Simulation summary

rutile tin dioxide (P4₂/mnm, #136), on the r2SCAN structure
functional: r2SCAN with independent particles and r2SCAN's gap
high-frequency dielectric constant ε∞: 4.07
measured: electronic permittivity 4.05 (average over crystal directions)

celestite (strontium sulfate), on the r2SCAN+D4 structure
functional: r2SCAN
high-frequency dielectric constant ε∞: 2.70

CdCl2-type nickel(II) chloride
functional: RPBE
remark: it relaxed far from the starting structure
high-frequency dielectric constant ε∞: 3.75

copper metaborate (I-42d, #122)
functional: RPBE
high-frequency dielectric constant ε∞: 5.00

pyrite iron(II) disulfide (Pa-3, #205)
functional: revPBE+D3
high-frequency dielectric constant ε∞: 19.4
measured: electronic permittivity 21.32 (infrared reflectivity oscillator fit)

rhombohedral boron carbide
functional: r2SCAN
high-frequency dielectric constant ε∞: 7.82

diamond cubic silicon
functional: revPBE
high-frequency dielectric constant ε∞: 12.8
measured: electronic permittivity 12

cubic barium fluoride
functional: HSE06
high-frequency dielectric constant ε∞: 2.20
measured: electronic permittivity 2.18

double perovskite barium zinc tungstate
functional: PBE+U
high-frequency dielectric constant ε∞: 4.82

1T-zirconium disulfide (P-3m1, #164), on the r2SCAN+rVV10 structure
functional: r2SCAN+rVV10 with independent particles and r2SCAN+rVV10's gap
high-frequency dielectric constant ε∞: 9.11
measured: electronic permittivity 9.23 (in the basal plane, infrared reflectivity)

silver iodide (F-43m, #216)
functional: PBE0
high-frequency dielectric constant ε∞: 4.22
measured: electronic permittivity 4.9 (zincblende)

wurtzite cadmium selenide
functional: revPBE
high-frequency dielectric constant ε∞: 7.51
measured: electronic permittivity 6.1 (wurtzite, averaged)